[GGA-PBEsol] VTi3Si2Ge2 (space group #6): heat of formation = -0.6 eV atom⁻¹
[EAM (force field)] ZrAgAl2 (space group P4/mmm) (remark: without LO-TO splitting): maximum zone-center phonon frequency (no LO-TO splitting) = 258 cm⁻¹
[GGA-PBEsol] Ti3Cu4 (space group #139): cell volume per atom = 13 Å³/atom [experimental value: volume 13.86 Å³/atom (diffraction)]
[GGA-PBEsol] delafossite YCuO2 (space group #166): cell volume per atom = 15 Å³/atom